Calculations on SrMoF6 [Fm-3m] with r2SCAN (remark: without LO-TO splitting) yield a highest zone-center phonon of 626 cm-1. Calculations on Zr5Zn4Al [P4/mmm] with r2SCAN+SOC yield a density of states within about 0.2 eV of the Fermi level of 0.526 states/eV per atom. With OFR2, we obtain for Ti3Fe3CN5 [P3m1] a density of states within about 0.4 eV of the Fermi level of 0.608 states/eV per atom, a spin polarisation near the Fermi level of -45.88 % and a largest spin moment on one atom of 3.388 μB. With HSE06+D3, we obtain for C4H5N3O2 [P1] a lattice constant a of 4.000 Å, a lattice constant b of 5.689 Å, a lattice constant c of 6.087 Å, a density of 1.577 g/cm³, a mean distance to the nearest neighbour of 1.169 Å and a shortest distance from N to its first shell of neighbours of 1.227 Å. Experimentally, C4H5N3O2 (P1) has a = 3.898, b = 5.723, c = 6.267 Å (single crystal, 104.8 K, single-crystal X-ray diffraction, on the paper's own axes). With PBEsol, we obtain for HgGeTe [C2/m] (at 1 GPa) a longest distance from Hg to its first shell of neighbours of 3.353 Å and a change in volume of -3.458 %. With PBEsol, we obtain for rutile ZnF2 [P42/mnm] a volume of 11.6 Å³/atom. As measured, it has a volume of 11.56 Å³/atom (293 K, diffraction). Calculations on MnPt5 [Amm2] with r2SCAN (remark: doubtful: a missing or small moment may come from starting with too little spin, or none) yield a magnetic moment of 0.00 μB/atom. With r2SCAN, we obtain for TaNiPt [C2/m] a lattice constant a of 4.695 Å, a lattice constant b of 8.242 Å, a lattice constant c of 9.155 Å, a density of 16.30 g/cm³, a mean distance to the nearest neighbour of 2.584 Å and a β of the conventional cell of 90.25 °. Calculations on Sr2CaMgCu4As4 [C2/m] (at the lattice parameters of Sr2CaMgCu4P4) with r2SCAN yield a computed band gap of 0.00 eV. With r2SCAN, we obtain for perovskite KZnF3 [Pm-3m] (biaxial ε∥ = -1.2%, (110) plane) a computed band gap of 4.87 eV. Calculations on Sn3Hf3C4Ge2 [P3m1] (at 1 GPa) with r2SCAN yield a volume of 18.7 Å³/atom. Calculations on Sr6In2O [Fm-3m] with MACE-MPA-0 (machine-learned potential) yield a formation energy of -0.81 eV/atom. With RPA@PBEsol, we obtain for TaAl [Pm-3m] (remark: doubtful: it includes the strain energy of another functional's geometry) a formation energy of 0.09 eV/atom. Measurements on TaAl (phase not stated) find a formation enthalpy of -19.2 kcal/mol (298 K). With MACE-MPA-0 (machine-learned potential), we obtain for Co4Au5In [P4/mmm] (remark: without LO-TO splitting) a highest zone-center phonon of 185 cm-1. Calculations on MgMnCoPt [F-43m] with r2SCAN yield a formation energy of -0.38 eV/atom. Calculations on Ru3Pt [Imm2] (at the lattice parameters of Ru3Ni) with PBEsol+DMFT yield a largest lasting moment of a d shell in the paramagnet of 0.107 μB, a largest instantaneous moment of a d shell of 1.570 μB and a mass enhancement of the quasiparticles of 1.148.